Task: estimate the r2SCAN result for Mg2ZrTiO6 (R3).
Answer: atomic volume 10.8 Å³ per atom

Q: What does HSE06 give for a two-dimensional (2D) nanosheet of SnBiSbTe4 (P2/m) (1 layer)?
A: The calculated band gap is 0.97 eV.

Q: What does SG4 give for the (11-20) Y2C electride surface (R-3m) (10.7 Å film)?
A: The E_vac − E_F is 2.65 eV.
As measured, Y2C (R-3m) has a work function of 2.9 eV (polycrystal, photoelectron spectroscopy).

Q: What does HSE06 give for a neutral phosphorus vacancy (VP) in BaRuRhP2 (I-4m2) (25-atom cell)?
A: The average DOS within approximately ±0.4 eV of the Fermi level is 0.243 states/eV per atom.

Q: What does PBEsol give for a neutral H interstitial in RbAuS2O8 (P-1) (36-atom cell)?
A: The M_tot per cell is 1 μB and the largest local spin magnetic moment μ_spin is 0.472 μB.

Q: What does r2SCAN give for a neutral oxygen vacancy (VO) (next to 4 Mg and 2 Mn) in Mg6CrMnO8 (P4/mmm) (32-atom cell, from the pure elements)?
A: The defect formation energy is 6.24 eV.

Task: estimate the mBEEF result for the (001) surface of LiLaGe2 (Pnma) (21.5 Å film).
Answer: E_vac − E_F 3.52 eV

Task: estimate the r2SCAN result for a copper-for-magnesium substitution (CuMg) (10-fold site) in SrMg5Zn2 (Immm) (1 in 15).
Answer: unit cell dimension a 4.256 angstrom, b-axis length 8.226 angstrom, lattice parameter c 10.55 angstrom, doped-site bond distance d_avg, averaged over the 10 nearest neighbours 2.929 angstrom and volume change per atom -2.909 %

Task: estimate the LDA result for TaCo2Al (Fm-3m).
Answer: average DOS within approximately ±0.4 eV of the Fermi level 0.739 states/eV per atom, spin polarization around the Fermi energy -4.95 %, largest local spin magnetic moment μ_spin 0.760 μB, MCA energy (positive for easy-axis anisotropy) 0.000 meV atom⁻¹, uniaxial magnetocrystalline anisotropy constant K_u (positive for easy axis) 0.000 MJ/m³ and orbital contribution to the magnetic moment of the most magnetic element 0.050 μB
In experiments on it, the ordered moment is 0.75 μB (for Co).

Task: estimate the r2SCAN+D3(BJ) result for Ga2SnI6 (R3).
Answer: enthalpy of formation -0.79 eV atom⁻¹

Q: What does r2SCAN give for a neutral Sc vacancy (site 1 of 2) in Sc3PdAg3O8 (C2/m) (30-atom cell)?
A: The average outward relaxation of the first-neighbor shell around the defect is 0.167 angstrom and the largest displacement of a host atom is 0.304 angstrom.

Task: estimate the HSEsol+SOC result for the (100) surface of Au3Ag4In2 (C2/m) (8.8 Å film) (remark: doubtful).
Answer: average DOS within approximately ±0.2 eV of the Fermi level 0.313 states/eV per atom

Task: estimate the r2SCAN result for a neutral Ti vacancy in Ti2MoAu (Fm-3m) (32-atom cell, from the pure elements).
Answer: defect formation energy 2.61 eV

Task: estimate the AM05 result for Ca3YAl8 (P3m1).
Answer: average DOS within approximately ±0.4 eV of the Fermi level 0.532 states/eV per atom

Q: What does SG4 give for a mercury-for-zinc substitution (HgZn) (next to 12 Zn) in TaZn7 (Fm-3m) (1 in 28)?
A: The average DOS within approximately ±0.4 eV of the Fermi level is 0.343 states/eV per atom.

Task: estimate the r2SCAN result for the (110) CdHg2Te3 surface (F222) (6.0 Å film).
Answer: electron affinity χ 4.18 eV